With r²SCAN, we obtain for Ca2NiIr3Sn4 in P-4m2 a principal EFG component V<sub>zz</sub> at the Ca site of 1.29 ×10²¹ V/m², a calcium electric field gradient (EFG) asymmetry parameter of 0.31, a Ca NQCC (absolute value) of 1.27 MHz, a highest zero-field quadrupole resonance frequency of the Ca nuclei of 0.270 MHz, a principal EFG component V<sub>zz</sub> at the Ni site of -2.69 ×10²¹ V/m² and a nickel electric field gradient (EFG) asymmetry parameter of 0.00.

Calculations on La<sub>4</sub>Sn<sub>2</sub>C in I4/mmm, tetragonal with r²SCAN yield an absorptive part of the interband relative permittivity at 0.5 eV of 28, an absorptive part of the interband relative permittivity at 0.75 eV of 22, an absorptive part of the interband relative permittivity at 1 eV of 19, an absorptive part of the interband relative permittivity at 1.25 eV of 19, an absorptive part of the interband relative permittivity at 1.5 eV of 17 and an absorptive part of the interband relative permittivity at 2 eV of 13.

With r²SCAN+rVV10, we obtain for C<sub>3</sub>H<sub>7</sub>N<sub>5</sub>O<sub>6</sub> in P-1, triclinic an average volume per atom of 9.0 Å³/atom. In the lab, it shows a volume of 9.56 Å³/atom (150 K, diffraction).

Calculations on ZrNi<sub>15</sub>Si<sub>4</sub> in P4/mmm, tetragonal with r²SCAN yield an absorptive part of the interband relative permittivity at 0.5 eV of 32, an absorptive part of the interband relative permittivity at 0.75 eV of 55, an absorptive part of the interband relative permittivity at 1 eV of 50, an absorptive part of the interband relative permittivity at 1.25 eV of 56, an absorptive part of the interband relative permittivity at 1.5 eV of 54 and an absorptive part of the interband relative permittivity at 2 eV of 30.